DFT results

With r²SCAN+U, we obtain for Bi1 Mn4 O12 Se3 (space group P1) (remark: the magnetic order is undecided) a net magnetic moment μ of 0.0 μ_B/atom.

With r2SCAN, we obtain for F6 Mn1 Tc1 (space group R-3) a net magnetic moment μ of 0.2 μ_B/atom.

Calculations on K5BiO5 (space group Cm) with r2SCAN yield a crystal density of 3.70 g/cm3 and an E_coh per atom of 3.30 eV atom⁻¹.

Calculations on F6 K2 Np1 (space group P-62m) with r2SCAN yield a crystal density of 5.22 g/cm3, a formation energy with respect to competing phases of 9 meV per atom and an E_coh per atom of 4.91 eV atom⁻¹.

With r2SCAN, we obtain for BeB6C (space group C2/m) a net magnetic moment μ of 0.0 μ_B/atom.

With HSE06, we obtain for KSnS3 (space group P-1) a calculated direct band gap of 2.49 eV.

Experiment gives Li2ZrO3 (C2/c) a smallest direct gap of 5.5 eV (powder, UV-vis diffuse reflectance) and a density of 4150 kg/m³ (298 K, theoretical density). Calculations on monoclinic Li2ZrO3 with r²SCANh yield a calculated direct band gap of 5.39 eV, a crystal density of 4.22 g/cm3 and a formation energy with respect to competing phases of -16 meV per atom.

Calculations on Bi2 In2 Na3 Sb1 (space group Cmcm) with r²SCAN+rVV10 yield a crystal density of 5.62 g/cm3, a formation energy with respect to competing phases of 19 meV per atom, an E_coh per atom of 2.41 eV atom⁻¹ and a density of states at the Fermi level of 0.041 per eV per atom.

With r2SCAN, we obtain for Cs1 Li5 S3 (space group P4/nmm) an average volume per atom of 19 Å^3/atom.

With r²SCAN+U, we obtain for Ba2CrF6 (space group I4/mmm) an average volume per atom of 16 Å^3/atom.

Calculations on Ca1 O6 Sr2 W1 (space group P21/c) with r2SCAN yield a bulk modulus B of 128 GPa.

With r2SCAN, we obtain for OsIr2Al2Si4 (space group C2/m) (no spin) a formation energy per atom of -0.6 eV atom⁻¹.

Calculations on Lu1 Na1 Se2 (space group P63/mmc) with r2SCAN yield an average volume per atom of 25 Å^3/atom.

In the lab, LiGaS2 (Pna21) shows a band gap of 4.15 eV (orthorhombic Pna21, single crystal, optical absorption). With HSE06, we obtain for LiGaS2 (space group Pna21) a calculated energy gap of 4.3 eV.

Calculations on Zn2Mn3CrO8 (space group C2/m) with r²SCAN+rVV10 yield a crystal density of 5.40 g/cm3, a formation energy with respect to competing phases of 31 meV per atom, an E_coh per atom of 4.95 eV atom⁻¹ and a density of states at the Fermi level of 0.03 per eV per atom.

Calculations on Bi1 Mg1 O6 Pd1 Rb1 (space group P312) with r²SCAN+rVV10 yield an average volume per atom of 17 Å^3/atom.